DFT-HSE06 run on Tl2GeF6 (R3) finished: computed minimum direct band gap = 6.04 eV
DFT-r2SCAN run on trigonal CdGa2I2Br6 (P-3, #147) finished: ΔE_f = -0.86 eV per atom
DFT-r2SCAN run on monoclinic SrGeS2 (P21, #4) finished: theoretical density = 3.85 g/cc, formation energy ΔE_cp relative to the most competing phases = 43 meV atom⁻¹, E_coh = 4.28 eV per atom
DFT-HSE06 run on orthorhombic PbSe (Cmcm, #63) finished: computed bandgap energy = 1.33 eV [experiment: PbSe (Fm-3m): band gap 0.26 eV (295 K, optical absorption edge)]
Boltzmann equation in PET-MAD, on a structure that the potential relaxed and DFT didn't run on CaIBr (Pnma), temperature: 300 finished: off-diagonal fraction κ_OD/κ_L at 300 K (phonon Boltzmann transport, MLFF) = 9 %, 4-phonon scattering normalised by total scattering for heat-transporting modes at 300 K (phonon Boltzmann equation, MLFF) = 20 %, phonon mean free path at 50% cumulative lattice thermal conductivity at 300 K (BTE, machine-learning potential) = 11.8 nm
a calculation of effective masses (r²SCAN on HSE06's structure, without spin-orbit coupling) run on ZnSiO3 ilmenite finished: average hole effective mass = 3.37 m_0, m*_DOS,e = 0.37 m_0, effective electron mass m_n* in the direction of lowest mass = 0.32 m_0, maximum directional electron effective mass = 0.41 m_0, vertical energy gap from the conduction band edge to the next band up = 3.27 eV, m*_DOS,h = 12.93 m_0
DFT (LDA) run on cubic K2PtHg (Fm-3m, #225) finished: computed bandgap energy = 0.00 eV
isotropic Eliashberg theory in PBEsol run on Ca2Rh (Fm-3m) finished: superconducting transition temperature from isotropic Eliashberg theory = 0.0 K